First-principles data

r2SCAN+rVV10 gives Tl4TiSe4 [P21/c] an average volume per atom of 30.3 A^3/atom.
r2SCAN gives Ra2AcOsO6 [Fm-3m] an average volume per atom of 17.0 A^3/atom.
r2SCAN+rVV10 predicts that Mg3Ga2Cl8 [C2/m] has an average volume per atom of 25.3 A^3/atom.
r2SCAN+rVV10 predicts that Rb2AgBi [Cmcm] has an average volume per atom of 38.4 A^3/atom.
r2SCAN predicts that Sr2PdIn8 [P4/mmm] has an average volume per atom of 26.1 A^3/atom.
r2SCAN+rVV10 gives Sr3AsI3 [P21/m] an average volume per atom of 39.4 A^3/atom.
r2SCAN gives IrPdAl4 [C2/m] an average volume per atom of 14.3 A^3/atom.
r2SCAN+rVV10 predicts that Cs3Mg2CdCl9 [P-3m1] has an average volume per atom of 26.5 A^3/atom.
In experiments on Li3Ag2Ge3 (P42/nnm), the volume is 14.78 Å³/atom (diffraction). r2SCAN gives Li3Ag2Ge3 [Pn-3m] an average volume per atom of 16.2 A^3/atom.
r2SCAN+rVV10 predicts that C12H14BrCuN2 [P-1] has an average volume per atom of 9.7 A^3/atom.
r2SCAN+rVV10 gives NaAcTe2 [R-3m] an average volume per atom of 36.3 A^3/atom.
r2SCAN+rVV10 predicts that Rb3Mn2Se4 [C2/c] has an average volume per atom of 31.2 A^3/atom.